Calculated properties

ordered CrICl0.5Br1.5, 2D slab, +1% biaxial strain in its plane by SCAN → magnetic moment per atom 0.8 μB per atom
HgSiBi2 (P3m1, No. 156) by PW91 → D(E) averaged from about 0.2 eV below to about 0.2 eV above E_F 0.515 states/eV per atom, mean magnitude of the group velocity on the Fermi surface 4.528 10⁵ m/s
alpha-HAlO2 by PBEsol → cell length a 9.411 Å, b-axis lattice constant 2.847 Å, cell length c 4.361 Å, theoretical density 3.410 g/cm3, mean nearest-neighbor separation 1.368 Å [measured: a = 9.425, b = 2.845, c = 4.401 Å (diffraction, on the paper's own axes), density 3400 kg/m³ (diaspore, α, 298 K)]
cubic perovskite BaTiO3 by r2SCAN0 → calculated band gap 4.1 eV [measured: band gap 3.41 eV (thermal gap from high-temperature equilibrium conductivity (above 600 C), conductivity minimum vs PO2)]
LaFeO3 (Pm-3m, No. 221) by PBEsol → formation energy per atom -2.5 eV atom⁻¹ [measured: LaFeO3 (Pnma): formation enthalpy -2.848 eV/atom (298 K)]
ZrMoN2 (P-3m1, No. 164), +2% biaxial strain in the (11-20) plane by r2SCAN+rVV10 (remark: doubtful) → mean magnitude of the group velocity on the Fermi surface 3.370 10⁵ m/s
InGa2AlAs4 (Pm), +2.4% uniaxial strain along [010] by LDA (remark: doubtful: the gap is so narrow that the bands may be inverted) → directionally averaged hole effective mass (harmonic mean) 0.051 mₑ
vaterite CaCO3 (Ama2 model), +2% biaxial strain in the (001) plane by PET-OMat-S (machine-learned potential) → V/N 13 Å3/atom [measured: unstrained CaCO3 (Ama2): volume 12.51 Å³/atom (293 K, diffraction)]
W2Mo2Se3Te5 (P3m1), +3.38% shear strain between [1-100] and [0001] by HSE06@PBE → calculated smallest direct gap 1.273 eV
ordered Ti0.5Hf0.5Se2 (Imma, No. 74) by PBE → V/N 24 Å3/atom
ordered Sn0.5Ge0.5Se0.75Te0.25 (Pmmm, No. 47) by PET-OMat-S (machine-learned potential) → lowest optical-branch frequency at the BZ center (negative for an imaginary mode) -122.7 cm⁻¹
HgZnTe2 (R-3m) by LDA → V/N 25 Å3/atom
RbLaCrO4 (Pbcm, No. 57) by r2SCAN → largest on-site spin moment 2.040 μB
ordered AlP0.25As0.5Sb0.25 (Pm, No. 6), +1.6% uniaxial strain along [001] by LDA (remark: doubtful) → directionally averaged hole effective mass (harmonic mean) 0.370 mₑ
zinc-blende ZnS, -2% uniaxial strain along [111] by WC → calculated smallest direct gap 1.963 eV [measured: unstrained ZnS (sphalerite, F-43m): band gap 3.6 eV]
WMoN2 (P-3m1) by rSCAN → D(E) averaged from about 0.2 eV below to about 0.2 eV above E_F 0.434 states/eV per atom, mean magnitude of the group velocity on the Fermi surface 7.432 10⁵ m/s
ordered SnS1.75Se0.25 (P3m1, No. 156), +3% uniaxial strain along [0001] by PBE+D3(BJ) → V/N 24 Å3/atom
Fe5CoNi4 (C2/m, No. 12), +2.25% shear strain between [010] and [001] by PET-OMat-S (machine-learned potential) → strain energy per atom 2.070 meV per atom, shear stress σ_s 2.636 GPa
MnFePt (Fmm2, No. 42) by PBEsol (remark: doubtful: it includes the strain energy of another functional's geometry) → formation energy per atom -0.1 eV atom⁻¹
Sr2CoWS6 (Fm-3m, No. 225) by PBE → largest on-site spin moment 1.191 μB
ordered CdS0.25Se0.75 (P4/mmm, No. 123) by LDA → D(E) averaged from about 0.2 eV below to about 0.2 eV above E_F 0.283 states/eV per atom
CaCdMo2O8 (I-4, No. 82) by SevenNet-l3i5 (machine-learned potential) → G_H 22.59 GPa, modulus of elasticity (Hill average) 61.96 GPa, C11 125.0 GPa, C12 59.16 GPa, C13 60.06 GPa, C33 113.8 GPa
HfCrN2 (P-6m2) by LAK → calculated band gap 0.0 eV
PbSnSSe (R3m), +1.6% biaxial strain in the (0001) plane by LDA → V/N 26 Å3/atom